formula  symmetry  system  functional  remark  result  measured
Ge1 Sb2 Se1 Te3  R3m  2D slab, 1-layer  rev-vdW-DF2  doubtful  E$_{vac}$ − E$_{VBM}$ 4.86 eV  -
B1 C7 Cs1  Amm2  Va$_{\mathrm{B}}^{×}$ defect, 36 atoms/cell  HSE06@PBE  doubtful: the k-points may have missed a band edge, or a crossing of bands  calculated largest E$_{g}$ near the Fermi energy 1.259 eV; calculated energy of the lowest unoccupied state relative to the highest occupied state 1.259 eV  -
Si3H  -  sheet  r²SCAN  -  E$_{vac}$ − E$_{CBM}$ 3.62 eV  -
ordered Mg$_{0.5}$Zn$_{0.5}$O  P3m1  (11$\bar{2}$0) slab, 8.2 Å thick  GGA-PBE  -  E$_{vac}$ − E$_{VBM}$ 5.75 eV  -
ordered GaTe$_{0.5}$Se$_{0.5}$  R3m  2D slab, 3 monolayers  HSE06@PBE  -  calculated E$_{g}$^dir 1.200 eV  GaTe0.5Se0.5 (alloy, monoclinic, C2/m): band gap = 1.8 eV (nanostructure, photoluminescence)
Al4 Ti1  Immm  (001) slab, 7.0 Å thick  GGA-PBE  -  density of states N(E) averaged over approximately E$_{F}$ ± 0.2 eV 1.039 states/eV per atom  -
zircon-type bismuth vanadate  -  (110) slab, 5.2 Å thick  r²SCAN  -  E$_{vac}$ − E$_{CBM}$ 4.40 eV  -
Al2 Co1 Ru1  Fm$\bar{3}$m  (110) slab, 8.2 Å thick  DFT-LDA  -  density of states N(E) averaged over approximately E$_{F}$ ± 0.2 eV 0.907 states/eV per atom  -
magnesium plumbide  P$\bar{3}$m1  -  r²SCAN  -  lattice parameter along the a axis 3.380 Å; c lattice constant 7.632 Å; density ρ 5.627 g/cm^3; nearest-neighbor distance averaged over all atoms 3.181 Å; shortest interatomic distance d$_{min}$ 3.157 Å  Mg2Pb (antifluorite, Fm-3m): density = 5.1 g/cm³
Ag1 Cl2 Li1  R$\bar{3}$m  (10$\bar{1}$0) slab, 6.4 Å thick  r²SCAN  -  E$_{vac}$ − E$_{CBM}$ 4.42 eV  -
Ge1 Si2  P3m1  Sb$_{\mathrm{Ge}}$ defect (next to 3 Ge and 1 Si), 1/12 substitution  DFT-LDA  -  lattice parameter along the a axis 3.875 Å; c lattice constant 19.19 Å; mean dopant–neighbour distance over the 4 closest atoms 2.574 Å; ΔV/V (per-atom volumes) 1.397 %  -
ordered BiBr$_{0.5}$I$_{2.5}$  Cm  2D slab, 1-layer  PBE+D3(BJ)  -  calculated band gap 2.56 eV  -